First-principles data

Calculations on β-SiC with PET-OMAD-S (machine-learned potential) (remark: without LO-TO splitting) yield a top optical phonon of 781 cm⁻¹. As measured, it has a highest zone-centre phonon of 797.5 cm⁻¹ (3C (zinc blende), 292 K, FTIR reflectance).

With DFT-PBEsol, we obtain for RhGa3 (space group Pm-3m) (on the lattice of RhAl3) (remark: doubtful) a mean Fermi velocity of 4.626 10⁵ m/s.

Calculations on GaAlN2 (space group P3m1) (-1.2% biaxial strain in the (0001) plane) with HSE06@PBE yield a calculated smallest direct gap of 4.268 eV.

With DFT (r2SCAN), we obtain for tetragonal Ti2HfCN2 (space group No. 139) a density of states within about 0.2 eV of the Fermi level of 0.363 states/eV per atom, a shear modulus (Hill average) of 198.0 GPa, a Young's modulus (Hill average) of 477.1 GPa, an elastic constant C11 of 501.3 GPa, an elastic constant C12 of 153.7 GPa and an elastic constant C13 of 125.6 GPa.